First-principles data

ε-indium monoselenide, +2.4% [11-20] uniaxial strain / LDA (remark: doubtful: the gap is so narrow that the bands may be crossed or inverted) / calculated smallest direct gap 0.076 eV; vs lab value: unstrained InSe (P-6m2): band gap = 1.31 eV (4 K, near-band-edge photoluminescence peak)
Cd3SSe2 [P3m1, No. 156] / GW (G0W0@r2SCAN) / calculated smallest direct gap 1.520 eV